Calculations on AlBa3O4F (I4/mcm, no. 140) with r²SCAN+D3(BJ)-ATM (remark: without LO-TO splitting) yield a highest phonon wavenumber at q = 0 (without LO–TO splitting) of 706 cm⁻¹.
With HSE06, we obtain for wurtzite MgTe (P63mc, no. 186) (-1% [11-20] uniaxial strain) (remark: without LO-TO splitting) a highest phonon wavenumber at q = 0 (without LO–TO splitting) of 266 cm⁻¹.
Calculations on ScInO2 (R-3m, no. 166) with HSE06 (remark: without LO-TO splitting) yield a highest phonon wavenumber at q = 0 (without LO–TO splitting) of 608 cm⁻¹.
Calculations on AlHg2LiSe4 (I-4, no. 82) ((110) plane strained biaxially by +2%) with PBEsol (remark: without LO-TO splitting) yield a highest phonon wavenumber at q = 0 (without LO–TO splitting) of 352 cm⁻¹.
Calculations on Al3InGd (I4mm, no. 107) with HSE03 (remark: not the ground state; without LO-TO splitting) yield a highest phonon wavenumber at q = 0 (without LO–TO splitting) of 345 cm⁻¹.
With PBEsol, we obtain for zinc-blende GaAs (F-43m, no. 216) (+1.2% [111] uniaxial strain) (remark: without LO-TO splitting) a highest phonon wavenumber at q = 0 (without LO–TO splitting) of 263 cm⁻¹. Measurements on unstrained GaAs (F-43m) find a highest zone-centre phonon of 268.2 cm⁻¹ (far-infrared ellipsometry).
Calculations on Sn2CaS3 (I4/mmm, no. 139) with PBEsol (remark: without LO-TO splitting) yield a highest phonon wavenumber at q = 0 (without LO–TO splitting) of 217 cm⁻¹.
Calculations on 1T-ZrTe2 (+1% [11-20] uniaxial strain) with BEEF-vdW (remark: without LO-TO splitting) yield a highest phonon wavenumber at q = 0 (without LO–TO splitting) of 202 cm⁻¹.